Simulation summary

Task: estimate the r²SCAN result for CrRu₃Co₂ (space group Amm2, orthorhombic).
Answer: formation energy 0.20 eV per atom

Q: What does DFT-LDA give for Ca₆SnSiO₂ (space group P4/mmm, tetragonal)?
A: The formation energy is -1.76 eV per atom.

Q: What does DSH give for ZrSe₂O₆ (space group P3̄m1, trigonal) ((0001) plane strained biaxially by +3%, remaining dimensions unchanged)?
A: The computed smallest direct gap is 6.744 eV.

Q: What does DFT-LDA give for KOsOCl4 (space group C2/m) (remark: doubtful: it includes the strain energy of another functional's geometry)?
A: The formation energy is -1.39 eV per atom.

Experimentally, unstrained UGe2 (orthorhombic, Cmmm) has an ordered moment of 1.4 μB (for U, quoted from earlier experiment).
Task: estimate the SOGGA11 result for uranium digermanide (space group Cmmm, orthorhombic) (under biaxial strain of +1.5% in the (100) plane).
Answer: density of states within about 0.2 eV of the Fermi level 1.675 states/eV per atom, spin polarisation near the Fermi level 54.46 % and largest spin moment on one atom 1.425 μB

Task: estimate the mBEEF result for MgCo₂In (space group P4/mmm, tetragonal).
Answer: computed band gap 0.00 eV

Task: estimate the rev-vdW-DF2 result for alpha-krypton difluoride (under 0.5 GPa pressure).
Answer: computed band gap 2.65 eV

Task: estimate the PET-MAD-S 1.6 (machine-learned potential) result for TaVCo₂ (space group P2₁/m, monoclinic).
Answer: volume 13.0 Å³ per atom

Q: What does HSE06+D3(BJ) give for C14H8Se2 (space group P21/c) (+2% biaxial strain in the (100) plane)?
A: The computed smallest direct gap is 3.184 eV and the hole mass (harmonic mean over directions) is 2.933 m_e.

Task: estimate the GGA-PBEsol result for NbAs6O12 (space group R-3).
Answer: volume 14.2 Å³ per atom

Q: What does TASK give for 3R-niobium disulfide (space group R3m, rhombohedral) (+3% [112̄0] uniaxial strain, lateral dimensions fixed)?
A: The mean Fermi velocity is 2.131 10⁵ m/s.

Q: What does PET-MAD-S 1.6+D3(BJ) (machine-learned potential) give for AgLi2PSe4 (space group I-42m)?
A: The bulk modulus is 38 GPa.

Task: estimate the PET-MAD-S 1.6 (machine-learned potential) result for Cs4TlAs3 (space group Pmm2).
Answer: volume 41.0 Å³ per atom

Q: What does SevenNet-l3i5+D3(BJ) (machine-learned potential) give for Ti3InN (space group Pm-3m) (-2.4% uniaxial strain along [001])?
A: The energy relative to the unstrained cell is 5.192 meV/atom and the uniaxial stress, positive in tension is -4.876 GPa.

Task: estimate the rev-vdW-DF2 result for Sc₂CdGeO₅ (space group P3m1, trigonal).
Answer: computed smallest direct gap 2.110 eV

Q: What does mTASK give for an isolated sheet of Ge₂Bi₂Se₅ (isotropic in-plane strain of +0.5%) (remark: doubtful)?
A: The hole mass (harmonic mean over directions) is 1.776 m_e.

Q: What does HSE give for scheelite strontium tungstate (space group I4₁/a, tetragonal) ((110) plane strained biaxially by -3.6%, remaining dimensions unchanged)?
A: The computed smallest direct gap is 6.018 eV and the mean in-plane stress, positive in tension is -6.978 GPa.

Task: estimate the GGA-PBEsol result for ordered Sn₀.₂Ge₀.₈Se (space group C2/m, monoclinic).
Answer: volume 22.4 Å³ per atom

Task: estimate the rVV10 result for C₈H₉NOTe (space group P1̄, triclinic) (under 1.5 GPa pressure).
Answer: mean electron effective mass 2.39 electron masses

Q: What does PET-OMAD-S+D3(BJ) (machine-learned potential) give for LaInSe₃ (space group R3m, rhombohedral)?
A: The bulk modulus is 44 GPa.

Q: What does r²SCAN give for KVTe2O8 (space group C2/m)?
A: The density is 4.071 g/cm³, the mean distance to the nearest neighbour is 1.935 Å, the lattice constant a is 8.682 Å, the lattice constant b is 5.691 Å, the lattice constant c is 7.824 Å and the β of the conventional cell is 92.71 °.

Task: estimate the GGA-PBEsol result for Sr₂Au₂Bi (space group P4/mbm, tetragonal).
Answer: formation energy -0.73 eV per atom

Task: estimate the r²SCAN result for Y4PtGa3 (space group Imm2) (at 1.5 GPa).
Answer: volume 23.0 Å³ per atom

Task: estimate the GGA-PBEsol result for ordered Cd₀.₅Zn₀.₅S (space group P3m1, trigonal) (under biaxial strain of -1% in the (0001) plane).
Answer: lattice constant a 3.898 Å, lattice constant c 19.75 Å, density 4.638 g/cm³, mean distance to the nearest neighbour 2.378 Å, shortest distance from S to its first shell of neighbours 2.311 Å and longest distance from S to its first shell of neighbours 2.508 Å